Calculated properties

## Ti$_3$GeO$_8$ [P2, No. 3], neutral O monovacancy (VO) (site 2 of 4), 24 atoms per supercell, pure elements as reference
r2SCAN results
formation energy E$_f$: 5.25 eV

## scandium manganese arsenide Sc$_6$MnAs$_2$ [P$\bar{6}$2m, No. 189]
PBEsol results
compression modulus: 89 GPa

## TaNbC2 [I41/amd], (101) surface, 4.0 Å film
PBEsol results
calculated E$_{gap}$: 0.00 eV

## ScNiAl$_2$ intermetallic [Cmcm, No. 63], (001) surface, 6.6-Å-thick slab
HSE06 results
near-Fermi-level density of states (DOS, window half-width ≈ 0.2 eV): 0.530 states/eV per atom

## HfSnS4 [C2/c], sheet, 1 layer
HLE17 results
average electron effective mass: 0.56 mₑ

## lead titanium oxide PbTiO$_3$ [C2/m, No. 12], (010) surface, 5.7-Å-thick slab
r2SCAN results
γ$_{surf}$: 0.70 J/m^2

## Cd$_5$Se$_3$Te$_2$ [R3m, No. 160], (010) surface, 8.8-Å-thick slab
HISS results
calculated E$_{gap}$: 2.43 eV
measured: CdSe0.6Te0.4 (hexagonal, P63mc): band gap 1.55 eV (film, optical absorption)

## MgRh4ZnGa2 [P4/mmm], neutral Rh-on-Zn antisite, 32-atom cell, from the pure elements
r2SCAN results
formation energy E$_f$: 1.84 eV

## Ba$_2$Pt$_2$In intermetallic [C2/c, No. 15]
PBEsol results
near-Fermi-level density of states (DOS, window half-width ≈ 0.2 eV): 0.426 states/eV per atom

## Cu$_2$In intermetallic [Cmcm, No. 63], (001) surface, 6.4-Å-thick slab
PBEsol results
remark: doubtful
near-Fermi-level density of states (DOS, window half-width ≈ 0.2 eV): 0.501 states/eV per atom

## LaYbSeS$_2$ [Cmc2$_1$, No. 36]
PBEsol results
v$_L$ (polycrystal): 4.509 km/s
transverse sound velocity v$_t$ of the polycrystalline aggregate: 2.455 km/s
Debye temperature (elastic): 283.4 K

## strontium calcium tungsten nitride SrCa$_2$WN$_4$ [Pmn2$_1$, No. 31]
r2SCAN results
length of lattice vector a: 7.799 Å
b-axis length: 6.479 Å
unit-cell parameter c: 5.546 Å

## YHBrI [P-3m1], sheet, 2 layers
rVV10 results
calculated E$_{gap}$: 3.16 eV

## CdGeBr$_4$ [C2/m, No. 12]
LDA results
remark: doubtful
orientationally averaged effective hole mass (harmonic average): 1.109 mₑ

## lanthanum zinc oxide La$_2$ZnO$_2$ [I4/mmm, No. 139], O-site S (SO), on 1 of 10 sublattice sites
r2SCAN results
near-Fermi-level density of states (DOS, window half-width ≈ 0.4 eV): 0.448 states/eV per atom

## Pt$_6$Te$_7$I [R3m, No. 160], long dopant–dopant distance
rev-vdW-DF2 results
near-Fermi-level density of states (DOS, window half-width ≈ 0.4 eV): 0.366 states/eV per atom